Computed values

Calculations on ZrOsB [Pmma] with r²SCAN yield a calculated band-gap energy of 0.0 eV.
With HSE06, we obtain for spinel CdSe4Y2 a calculated band-gap energy of 1.5 eV.
With HSE06, we obtain for Ba2CaO2I2 [I4/mmm] a calculated band-gap energy of 4.5 eV.
Calculations on K11La13N2S23 [Pm] with HSE06 yield a calculated band-gap energy of 1.1 eV.
With r2SCAN+rVV10, we obtain for GeO2 [R-3m] (spin polarisation off) a calculated band-gap energy of 4.0 eV. In experiments on GeO2 (rutile, P42/mnm), the optical gap is 5.35 eV (direct-allowed transition).
Calculations on IrO6Ti2 [P4_2/mnm] with r2SCANh yield a calculated band-gap energy of 0.9 eV.
With HSE06, we obtain for O4PbW [P2_13] a calculated band-gap energy of 5.8 eV. When O4PbW (scheelite, I41/a) is measured, the band gap is 3.9 eV.
With r²SCAN, we obtain for Ba4In2O8Pd [I4/mmm] a calculated band-gap energy of 0.0 eV.
Calculations on alpha-GeSe (start: r²SCAN) with GW (G0W0 from r2SCAN) yield a calculated band-gap energy of 1.2 eV. In experiments on GeSe (Pnma), the band gap is 1.0 eV (single crystal, optical absorption).
Calculations on O32Sn3TcZr12 [Fmm2] with r²SCAN yield a calculated band-gap energy of 2.1 eV.
Calculations on CaMgGeO4 [Pnma] with r²SCAN yield a calculated band-gap energy of 4.5 eV.
With r2SCAN+rVV10, we obtain for F4KNOTh2 [I-4m2] a calculated band-gap energy of 3.9 eV.
Calculations on Rb2SnP2 [Ibam] with r²SCAN yield a calculated band-gap energy of 1.6 eV.
With r2SCAN+U, we obtain for CoCs2F6 [Fm-3m] a calculated band-gap energy of 2.3 eV.
Calculations on O24Sn8Sr7Zn [P4mm] (spin polarisation off) with r2SCANh yield a calculated band-gap energy of 3.2 eV.
Calculations on Ac2O7Te2 [Fd-3m] with r²SCAN yield a calculated band-gap energy of 2.0 eV.